TlPb2Cl6 (P42/mnm) by r2SCAN+rVV10 → atomic volume 32.1 Å3/atom
Na2HoWO4(PO4) (Ibca) by r²SCAN → atomic volume 14.3 Å3/atom
CrZn2K2Se4 (C2/m) by r2SCAN+rVV10 → atomic volume 24.4 Å3/atom
InZr3Hf4 (Immm) by r²SCAN → atomic volume 22.5 Å3/atom
Bi4SnBa4 (P4_2/nmc) by r2SCAN+rVV10 → atomic volume 42.9 Å3/atom
C22H30CuN4O14S2 (P-1) by r2SCAN+rVV10 → atomic volume 9.1 Å3/atom
AgRh2B (R3m) by r²SCAN → atomic volume 13.1 Å3/atom
KCs2Te3 (Cmcm) by r2SCAN+rVV10 → atomic volume 47.4 Å3/atom
UY3Rb3Se8 (R-3m) by r2SCAN+rVV10 → atomic volume 32.1 Å3/atom
GaOBr (Pca21) by r2SCAN+rVV10 → atomic volume 21.1 Å3/atom
SnPd5Mn (P4/mmm) by r²SCAN → atomic volume 16.6 Å3/atom
OsRuSrO6 (P312) by r²SCAN → atomic volume 13.9 Å3/atom
Tl3YAs2O6 (P-3m1) by r²SCAN → atomic volume 18.4 Å3/atom
Al5Ir2Ba (Immm) by r²SCAN → atomic volume 20.9 Å3/atom
Ni9TaGe2 (P4/mmm) by r²SCAN → atomic volume 11.4 Å3/atom
ScCsF4 (Cmcm) by r²SCAN → atomic volume 19.4 Å3/atom
ZnPd9Nb2 (P4/mmm) by r²SCAN → atomic volume 15.1 Å3/atom
InGdTeSe (R3m) by r2SCAN+rVV10 → atomic volume 31.1 Å3/atom
Cu2NiLa (R3m) by r²SCAN → atomic volume 17.9 Å3/atom
UTlRbBr6 (P-31c) by r2SCAN+U → atomic volume 42.8 Å3/atom
WSe6ICl6 (P-1) by r2SCAN+U+rVV10 → atomic volume 27.8 Å3/atom
BeAgSrF5 (Cmcm) by r²SCAN → atomic volume 15.4 Å3/atom
Au6CuBa2Si (R-3m) by r²SCAN → atomic volume 23.4 Å3/atom
InCe3Tl3S8 (R-3m) by r2SCAN+rVV10 → atomic volume 28.4 Å3/atom
AgPuS2O8 (C2/m) by r²SCAN → atomic volume 14.3 Å3/atom
C14H18CuIN4S2 (C2/c) by r2SCAN+rVV10 → atomic volume 10.4 Å3/atom
Pu2NCl3 (Ibam) by r²SCAN → atomic volume 22.9 Å3/atom
SnInSc (P2_1/c) by r²SCAN → atomic volume 23.8 Å3/atom
Pu2CaTe4 (I-42d) by r2SCAN+rVV10 → atomic volume 30.1 Å3/atom
CeCuSn (P63mc) by r²SCAN → atomic volume 23.7 Å3/atom; vs observed: CeCuSn (P63/mmc): volume 23.84 Å³/atom (diffraction)
Sr8Ba (C2/m) by r²SCAN → atomic volume 56.7 Å3/atom
InAuNiY (F-43m) by r²SCAN → atomic volume 19.1 Å3/atom